We ran DFT-PBE on Pb substituting for In in indium monobismuthide in P4/nmm (1 out of 16) and found that its lattice constant a is 5.006 Å, its lattice constant c is 5.004 Å, its mean distance from the doped site to its 8 nearest neighbours is 3.405 Å and its change in volume per atom is 0.485 %.
When HgIn in R-3m is calculated with DFT-PBE, the lattice constant a is 3.682 Å and the lattice constant c is 13.97 Å. In the lab, it shows a = 3.576, c = 13.068 Å (diffraction).
When NbSSe₃W in Pmm2 is calculated with r2SCAN+rVV10, the lattice constant a is 3.356 Å, the lattice constant b is 12.79 Å and the lattice constant c is 5.808 Å.
We ran DFT-PBEsol on Bi substituting for La in KLaO₆Ti₂ in Amm2 (1 out of 4) (remark: doubtful: the cells may differ in a second way, such as a distortion that only some of them made, so their differences needn't come from the stated change) and found that its lattice constant a is 7.778 Å, its lattice constant b is 5.516 Å, its lattice constant c is 5.547 Å, its mean distance from the doped site to its 12 nearest neighbours is 2.732 Å and its change in volume per atom is 1.079 %.
We ran PBE+D3(BJ) on Sb₂SeTe₂ in P1 and found that its lattice constant a is 4.192 Å, its lattice constant b is 10.11 Å and its lattice constant c is 11.08 Å.
We ran DFT-r2SCAN on ordered In₀.₇₅Al₀.₂₅As₀.₇₅Sb₀.₂₅ in Amm2 and found that its lattice constant a is 4.335 Å, its lattice constant b is 8.631 Å, its lattice constant c is 12.24 Å, its density is 5.204 g/cm³, its mean distance to the nearest neighbour is 2.577 Å and its mean distance from As to its 4 nearest neighbours is 2.624 Å.
When Al substituting for Si (next to 2 Ge, 3 Si and 5 W) in W3Ge2Si4 in C2/m (1 in 12) is calculated with DFT-PBE, the lattice constant a is 8.676 Å, the lattice constant b is 3.267 Å, the lattice constant c is 9.825 Å, the mean distance from the doped site to its 10 nearest neighbours is 2.677 Å and the change in volume per atom is 0.538 %.
We ran DFT-r2SCAN on GeHfO₄ in P6₃mc and found that its lattice constant a is 5.974 Å, its lattice constant c is 9.749 Å, its density is 3.474 g/cm³, its mean distance to the nearest neighbour is 1.766 Å and its shortest distance between two atoms is 1.735 Å.